{"compound": "intermetallic RhSn₂", "space_group": "I4/mcm", "system": "point defect Cd_Sn, 1 out of 16", "method": "MACE-MPA-0 (machine-learned potential)", "substitutional energy [eV]": 0.32}
{"compound": "CaNi4Sn6", "space_group": "I-42m", "system": "(001) surface, 14.0 Å film", "method": "optB88-vdW", "electron work function [eV]": 4.26}
{"compound": "ordered In₁.₅Al₀.₅O₃", "space_group": "R-3", "system": "point defect Ga_Al (site 1 of 2), 1 out of 4", "method": "hybrid DFT (HSE06)", "calculated largest energy gap near the Fermi level [eV]": 3.199, "calculated energy gap between occupied and unoccupied states [eV]": 3.199}
{"compound": "ordered Sn₀.₃₇₅Ge₀.₆₂₅", "space_group": "P-4m2", "system": "neutral point defect V_Ge (next to 4 Sn), Sn-rich limit, 32-atom supercell", "method": "hybrid DFT (HSE06)", "remark": "doubtful: it includes the strain energy of another functional's geometry", "E_f [eV]": 2.22}
{"compound": "BaTl₂MoWO₈", "space_group": "R3m", "method": "hybrid DFT (HSE06)", "D_calc [g/cm³]": 6.502, "mean NN distance [Å]": 1.995, "a [Å]": 6.188, "c-axis lattice parameter [Å]": 22.04, "mean nearest-neighbour (NN) distance of molybdenum for a coordination number of 4 [Å]": 1.760, "mean nearest-neighbour (NN) distance of tungsten for a coordination number of 4 [Å]": 1.780}
{"compound": "cinnabar (mercury(II) sulfide)", "space_group": "P3₂21", "system": "point defect Cd_Hg, 16.7% Cd doping", "method": "MS-PBEl", "calculated largest energy gap near the Fermi level [eV]": 1.809, "calculated energy gap between occupied and unoccupied states [eV]": 1.809, "experimental value": "undoped HgS (P3221): band gap 2.0 eV"}
{"compound": "YCuAl", "space_group": "P-62m", "system": "neutral Cu vacancy (next to 6 Al and 3 Y), 27-atom cell", "method": "r2SCAN+rVV10", "electronic DOS in a window of about ±0.4 eV centered on the Fermi energy [states/eV per atom]": 0.522}
{"compound": "CaMgAg4Au", "space_group": "I-4m2", "method": "PET-OMAD-S (machine-learned potential)", "B_0 [GPa]": 80}